Compound & Symmetry & System & Method & Result & lab value \\
\hline
FeThI5Br & P-1 & - & r²SCAN+U & formation energy -1.10 eV per atom & - \\
WTaSr2O6 & C2/m, #12 & - & the learned potential PET-MAD, at its own relaxed structure and not DFT's & volume in a learned potential, at its own relaxed structure 12.83 Å³ per atom; formation energy in a learned potential, at its own relaxed structures -2.883 eV per atom; energy above rivals in a learned potential, at its own relaxed structures 152 meV per atom & - \\
NaSnAs & P63mc & - & rev-vdW-DF2 & formation energy -0.35 eV per atom & - \\
AlMnMg & Imma, #74 & - & r²SCAN & largest atomic moment 3.51 μB; magnetisation 0.00 T; size of the spin polarisation at Fermi level 0.0 %; lead of parallel spins over the best other order -17.1 meV per magnetic atom & - \\
thallium oxychloride & Pmmn, #59 & - & r²SCAN & theoretical excess of a free layer's least direct gap over its band gap 0.32 eV; depth of a free layer's highest filled level below the vacuum's 7.82 eV; step in the vacuum level across a free layer 0.00 eV; theoretical excess of a free layer's band gap over the crystal's 0.28 eV; net moment of a free layer 0 μB per nm² & - \\
TiK2Se3 & Cmc21, #36 & - & PBE & volume 31.1 Å³ per atom & - \\
MnOF & Pnma, #62 & - & PBE & net magnetic moment 0.00 μB per atom & - \\
SnBa2OS3 & Ama2, #40 & - & r²SCAN+rVV10 & energy above competing phases 18 meV/atom & - \\
LaAuSn & F-43m & - & PBE & density 8.81 g/cm³; energy above competing phases -81 meV/atom; cohesive energy 4.35 eV/atom & - \\
BiSrBaSbO6 & F-43m, #216 & - & the RPA on the volume (on PBE's orbitals) & volume by the RPA 15.45 Å³ per atom & - \\
AuCuRb2Cl6 & I4/mmm, #139 & - & r²SCAN+D3 & volume 25.8 Å³ per atom & - \\
Ti2N2ClF & P21/m, #11 & - & r²SCAN+rVV10 & formation energy -2.19 eV per atom & - \\
NaRh6Ge4 & P-6m2 & - & r²SCAN & net magnetic moment 0.00 μB per atom & - \\
RuThP & P63/mmc, #194 & - & PBEsol, harmonic & lowest optical phonon at Γ (negative if imaginary) by PBEsol 75 cm⁻¹; highest phonon at Γ without the LO shift by PBEsol 340 cm⁻¹; lowest phonon among the waves that double the cell (negative if imaginary) by PBEsol -70 cm⁻¹; most imaginary phonon (negative, or 0 if there is none) by PBEsol -70 cm⁻¹; top of the phonon spectrum by PBEsol 356 cm⁻¹ & - \\
PtCOCl2 & P-4, #81 & species: CO & r²SCAN+D4 & energy to give off CO 1.46 eV per molecule; mass that the first step gives off as CO 9.5 % & - \\
Be2LiK3F8 & P-3m1, #164 & - & DD-r²SCANH & theoretical band gap 13.78 eV & - \\
WLaO3N & P1, #1 & - & r²SCAN+rVV10 & net magnetic moment 0.00 μB per atom & - \\
HgSO4 & Pmn21 & - & r²SCANh & theoretical band gap 2.94 eV & band gap = 4.13 eV (298 K, UV-Vis-NIR transmittance) \\
MnNiPd & Imm2 & - & PBE & density 9.22 g/cm³; energy above competing phases 91 meV/atom; cohesive energy 4.23 eV/atom; states at Fermi level 0.80 per eV per atom & - \\
YCN2I & P21/m, #11 & - & r²SCAN+rVV10 & formation energy -1.07 eV per atom & - \\
TiNb2O3 & P4/mmm & - & r²SCAN & formation energy -2.41 eV per atom & - \\
potassium hydrosulfide & P21/m, #11 & - & r²SCAN+rVV10 & formation energy -0.92 eV per atom & KSH (R-3m): formation enthalpy = -63.2 kcal/mol, or -0.914 eV/atom (298 K) \\
α-Cr2SrO4 & - & - & r²SCAN+rVV10 & density 4.91 g/cm³; cohesive energy 5.70 eV/atom & - \\
CuLaO3 & Pm-3m, #221 & - & r²SCAN linear response & Curie-Weiss temperature by linear response -876 K & - \\
AlPdTh & P-62m, #189 & - & r²SCAN & density 9.46 g/cm³; energy above competing phases -60 meV/atom; cohesive energy 5.37 eV/atom; states at Fermi level 0.45 per eV per atom & - \\
Tc2Pr2O7 & Fd-3m, #227 & - & r²SCAN & volume 13.2 Å³ per atom & - \\
vanadium pentoxide & P21/m, #11 & - & r²SCAN+rVV10 & volume 13.9 Å³ per atom & V2O5 (Pmmn): volume = 12.91 Å³/atom (diffraction) \\
PtPd2Lu3P3 & Amm2, #38 & - & r²SCAN & formation energy -1.33 eV per atom & - \\
AgNaF6 & R-3, #148 & - & r²SCAN & density 3.66 g/cm³; energy above competing phases -6 meV/atom; cohesive energy 2.59 eV/atom & - \\
MoMg3Li5O8F & P1, #1 & - & r²SCAN & theoretical least direct gap 2.58 eV & - \\
potassium fluorochromate & Cc, #9 & - & HSE06 & theoretical band gap 4.18 eV & - \\
ScRhB2 & Pnma & - & r²SCAN & net magnetic moment 0.00 μB per atom & - \\